With DFT (r2SCAN), we obtain for MgPt5Si (P4/mmm) a volume per atom of 15.4 Å³/atom. Calculations on CaMg14Hf (P4/mmm) with DFT (r2SCAN) yield a volume per atom of 23.2 Å³/atom. With r2SCAN+rVV10, we obtain for Ba6NiPt2 (C2/m) a volume per atom of 43.5 Å³/atom. With DFT (r2SCAN), we obtain for TiAgB (P-3m1) a volume per atom of 13.1 Å³/atom. With DFT (r2SCAN), we obtain for Sc3Zr5 (Cmmm) a volume per atom of 23.6 Å³/atom. Calculations on Ti2NbZn2 (P-1) with DFT (r2SCAN) yield a volume per atom of 15.9 Å³/atom. With DFT (r2SCAN), we obtain for La2TiPt4Ge3 (P-4m2) a volume per atom of 19.6 Å³/atom. With r2SCAN+rVV10, we obtain for La6Sb5As (C2/m) a volume per atom of 33.9 Å³/atom. With r2SCAN+rVV10, we obtain for HgFeCl14 (C2) a volume per atom of 31.2 Å³/atom. With DFT (r2SCAN), we obtain for La5Zn (C2/m) a volume per atom of 34.4 Å³/atom. With r2SCAN+rVV10, we obtain for Sn2TaNbTe4 (P-6m2) a volume per atom of 28.0 Å³/atom. With DFT (r2SCAN), we obtain for NbCo (R-3m) a volume per atom of 14.1 Å³/atom. Calculations on Cm4Rh3Cu (Pmm2) with DFT (r2SCAN) yield a volume per atom of 21.8 Å³/atom. Calculations on K2VF6 (C2/m) with r2SCAN+U yield a volume per atom of 14.2 Å³/atom. With DFT (r2SCAN), we obtain for Sm6Co2Ga (Immm) a volume per atom of 25.8 Å³/atom. Calculations on Ba3Fe2Ga2Al2O12 (P2_1) with r2SCAN+U yield a volume per atom of 15.7 Å³/atom. Calculations on IrPt4Zn5 (P4/mmm) with DFT (r2SCAN) yield a volume per atom of 14.1 Å³/atom. Calculations on La2WO6 (P2_12_12_1) with DFT (r2SCAN) yield a volume per atom of 14.9 Å³/atom. As measured, La2WO6 (Pmn21) has a volume of 15.04 Å³/atom (298 K, diffraction). Calculations on C6ON4 (P2_1/c) with r2SCAN+rVV10 yield a volume per atom of 13.9 Å³/atom. In experiments on it, the volume is 14.86 Å³/atom (100 K, diffraction). With r2SCAN+rVV10, we obtain for RbGdBeSe3 (Cmcm) a volume per atom of 27.5 Å³/atom. Calculations on RbCaZnF6 (Imma) with DFT (r2SCAN) yield a volume per atom of 15.2 Å³/atom. With DFT (r2SCAN), we obtain for Mg3RhPt2In3 (P-62m) a volume per atom of 18.6 Å³/atom. Calculations on Ba3Fe2MoO9 (P-3m1) with r2SCAN+U yield a volume per atom of 13.2 Å³/atom. Calculations on Pb4Zr3TiO12 (Pm) with DFT (r2SCAN) yield a volume per atom of 14.2 Å³/atom.